## hexagonal ZrSiC2 (P6_3mc, hexagonal)
GGA-PBE results
theoretical band gap Eg: 0.75 eV

## lonsdaleite Ge(0001), 6.6-Å-thick slab passivated with hydrogen
rSCAN results
theoretical band gap Eg: 0.80 eV

## tetragonal SrTiO3 (I4/mcm)
LDA results
theoretical band gap Eg: 1.89 eV
experimental value: band gap = 3.26 eV (perovskite, single crystal, 3 K, optical absorption)

## 4H-SnS2, atomically thin sheet, number of layers: 5
PBE+D3 results
theoretical band gap Eg: 1.14 eV
experimental value: bulk SnS2 (4-layer polytype, P63mc): band gap = 2.22 eV (optical absorption)

## Hf2ZrSi3N8 (P1)
r²SCAN results
theoretical band gap Eg: 3.10 eV

## cubic AgHg3Li12 (Pm-3m, cubic)
GGA-PBE results
theoretical band gap Eg: 0.00 eV

## cubic MgNi2Sn(110) (Fm-3m, cubic), 6.6 Å thick film
revPBE results
theoretical band gap Eg: 0.00 eV

## SnBiInTe4 (R3m), sheet, 2 layers
r²SCAN results
theoretical band gap Eg: 0.18 eV

## Sn2SeTe (R-3m), (11-20) surface, 4.3 Å film
HSEsol results
theoretical band gap Eg: 1.59 eV

## CoRhAl2 (P4/mmm), (110) surface, 4.2 Å film
r2SCAN+rVV10 results
theoretical band gap Eg: 0.00 eV

## Mo (Im-3m), (001) surface, 11.0 Å film
r2SCAN+rVV10 results
theoretical band gap Eg: 0.00 eV
experimental value: bulk Mo (Im-3m): band gap = 0 eV (a metal, no gap)

## ZnGa2O4 spinel
r2SCAN+D3(BJ) results
theoretical band gap Eg: 3.31 eV

## monoclinic CoNiB2(100) (C2/m, monoclinic), 7.2 Å thick film
GGA-PBEsol results
theoretical band gap Eg: 0.00 eV

## rock-salt ZnO(001), 10.7 Å thick film
HSE06@PBE results
theoretical band gap Eg: 2.53 eV
experimental value: bulk ZnO (hexagonal): band gap = 3.3 eV (298 K, direct, approximate)

## hexagonal BaTiS3 (P6_3/mmc, hexagonal)
r²SCAN results
theoretical band gap Eg: 0.00 eV
experimental value: band gap = 0.27 eV (lowest infrared absorption edge)

## orthorhombic TlVO3 (Pbcm, orthorhombic)
HSEsol results
theoretical band gap Eg: 3.92 eV

## monoclinic ScAl2InO6 (Cm, monoclinic)
HSE results
theoretical band gap Eg: 4.07 eV

## monoclinic InGa2AlO6 (Cm, monoclinic)
HSE06@PBE results
theoretical band gap Eg: 4.08 eV

## rhombohedral Fe4SnSi3 (R3, rhombohedral)
GGA-PBE results
theoretical band gap Eg: 0.00 eV

## orthorhombic LaSO(110) (Cmce, orthorhombic), 10.7 Å thick film
r2SCAN+D3(BJ) results
theoretical band gap Eg: 2.19 eV
experimental value: LaSO (Cmce): optical gap = 2.56 eV (the onset of absorption within the sulphur pairs, at an unstated temperature, by diffuse reflectance, on a powder)

## monoclinic Hf2ZrS6 (C2/m, monoclinic), atomically thin sheet, number of layers: 1
PBE+D3(BJ) results
theoretical band gap Eg: 1.14 eV

## monoclinic AlBNP(010) (Cm, monoclinic), 7.7 Å thick film
GGA-PBEsol results
theoretical band gap Eg: 0.37 eV

## monoclinic Sn2Sb2Te5(010) (Cm, monoclinic), 12.4 Å thick film
GGA-PBEsol results
theoretical band gap Eg: 0.42 eV

## Tl2ZnCl4 (P21)
PBE0 results
theoretical band gap Eg: 5.69 eV